Simulation summary

tetragonal Ag2MgBa3 (P4/mmm), (110) facet, thickness t = 11.4 Å by HSE (remark: doubtful: it includes the strain energy of another functional's geometry) => surface energy 0.38 J/m²
trigonal GaNi4Zr2Sb (P-3m1), neutral Sb vacancy defect, 32-atom simulation cell by PBEsol+DMFT => largest lasting moment of a d shell in the paramagnet 0.073 μB, largest instantaneous moment of a d shell 1.026 μB
monoclinic Al2InNiRh2Hf3 (Cm), neutral Al vacancy defect, 27-atom simulation cell by r²SCAN => largest shift of a host atom 0.213 Å
CrGaB2O6 (R-3) by PBEsol+DMFT => largest lasting moment of a d shell in the paramagnet 2.971 μB, largest instantaneous moment of a d shell 3.099 μB
orthorhombic Sr2OTe (Cmcm), (110) facet, thickness t = 8.1 Å by r²SCAN => surface energy 0.62 J/m²
trigonal Zn2CdS3 (P31m), (10-10) facet, thickness t = 5.8 Å by GGA-PBEsol => electron affinity 3.70 eV
hexagonal SnCdEu (P6_3mc), (10-10) facet, thickness t = 16.9 Å by r²SCAN => work function 4.45 eV
monoclinic GaLa2Ag3O6 (C2/m) by GGA-PBEsol => formation energy -1.80 eV per atom
CuGa2Te4 (I-42m), (101) surface, 5.2 Å film by r²SCAN => surface energy 0.42 J/m²
tetragonal Cu3Ni (P4/mmm), substitutional Mn impurity at the Cu site (next to 8 Cu and 4 Ni), 1 in every 24 substituted by r²SCAN+rVV10 (remark: doubtful: it includes the strain energy of another functional's geometry) => substitution energy -0.47 eV
cubic FeAgRb2F6 (Fm-3m), substitutional Hg impurity at the Ag site, 1 in every 4 substituted by r²SCAN (remark: not the ground state; doubtful) => substitution energy 1.00 eV
trigonal AlInPd4La2 (P-3m1), substitutional Sn impurity at the In site, 1 in every 4 substituted by AM05 => density of states within about 0.4 eV of the Fermi level 0.566 states/eV per atom
monoclinic MoZr4HfN6 (Pm), neutral N vacancy defect (next to 1 Hf and 5 Zr), 24-atom host supercell, chemical potentials taken from the elemental phases by r²SCAN => formation energy 3.58 eV
trigonal Ta3Ti3C4Si2 (P-3m1), neutral N in an interstitial position, 48-atom simulation cell by r²SCAN => largest shift of a host atom 0.111 Å
rhombohedral Al3Ga2As2Sb3 (R3m), substitutional In impurity at the Al site (next to 3 As and 1 Sb), 1 in every 12 substituted by r²SCAN => lattice constant a 4.240 Å, lattice constant c 51.87 Å, mean distance from the doped site to its 4 nearest neighbours 2.705 Å, change in volume per atom 0.986 %
CaPd4In2Sn (R-3m), neutral In-on-Pd antisite (14-fold site), 32-atom cell, from the pure elements by HSE (remark: doubtful: it includes the strain energy of another functional's geometry) => formation energy 2.21 eV
V3SiC (Cmcm), (110) surface, 11.5 Å film by HSE => calculated band gap 0.00 eV
monoclinic Al5Cu2Ag3 (Cm), substitutional Zn impurity at the Al site (next to 1 Ag, 6 Al and 5 Cu), 1 in every 15 substituted by r²SCAN => lattice constant a 9.897 Å, lattice constant b 2.854 Å, lattice constant c 10.78 Å, mean distance from the doped site to its 12 nearest neighbours 2.740 Å, change in volume per atom -0.426 %
rhombohedral Ni2CoRu (R-3m), (10-10) facet, thickness t = 5.9 Å by r²SCAN => density of states within about 0.2 eV of the Fermi level 1.259 states/eV per atom, spin polarisation near the Fermi level -43.74 %, largest spin moment on one atom 2.064 μB
Ta2BSe2, S substituting for Se in a sheet, 1 in 14 by TASK => density of states within about 0.4 eV of the Fermi level 0.274 states/eV per atom
Hf2Nb16C15 (C2/m), middle pair by HSE12 (remark: doubtful: it includes the strain energy of another functional's geometry) => interaction energy of the pair (negative for attraction) 0.038 eV
tetragonal Zn2Pd9V (P4/mmm), neutral Zn vacancy defect, 48-atom host supercell, chemical potentials taken from the elemental phases by r²SCAN => formation energy 2.58 eV
orthorhombic Pb4Ca2Te2Se3S (Pmmm) by LDA (remark: doubtful: it includes the strain energy of another functional's geometry) => formation energy -0.92 eV per atom
Mg4ZrAg5 (P4/mmm), (101) surface, 12.4 Å film by r²SCAN => mean distance to the nearest neighbour 2.827 Å, distance between the film's outermost nuclei 12.24 Å, shortest distance between two atoms 2.777 Å
rhombohedral Nb2TaTiC3 (R3m), neutral Ta-on-Ti antisite, 28-atom host supercell, chemical potentials taken from the elemental phases by AM05 (remark: doubtful: it includes the strain energy of another functional's geometry) => formation energy 0.15 eV
tetragonal Ga2Ti2Mg (P4/mbm) by GGA-PBEsol => bulk modulus 105 GPa
rhombohedral RuLaBa2O6 (R-3), substitutional vanadium impurity at the Ru site, 1 in every 4 substituted by PBEsol+DMFT (remark: not the ground state) => largest lasting moment of a d shell in the paramagnet 2.391 μB, largest instantaneous moment of a d shell 2.705 μB
rhombohedral HgCd2O3 (R-3m), substitutional Au impurity at the Cd site, 1 in every 8 substituted by r²SCAN => substitution energy 3.33 eV
Ni2MgSi2, slab cut parallel to the (100) plane, thickness ≈ 11 Å, indices referred to the ordered cell, Cd substituted for the outermost Mg by HSE => calculated band gap 0.00 eV
Mo2GaC, (10-10) film, about 8 Å thick by GGA-PBEsol => lattice constant a 3.034 Å, lattice constant b 13.06 Å, mean distance to the nearest neighbour 2.208 Å, height between the outermost atoms 6.597 Å
rhombohedral ordered InTe0.5Se0.5 (R-3m), substitutional Cl impurity at the Se site, 1 in every 7 substituted by optB88-vdW (remark: doubtful: it includes the strain energy of another functional's geometry) => substitution energy -0.77 eV
orthorhombic calcium titanium oxide by GGA-PBEsol => volume 11.1 Å³ per atom [experiment: volume 11.17 Å³/atom (298 K, diffraction)]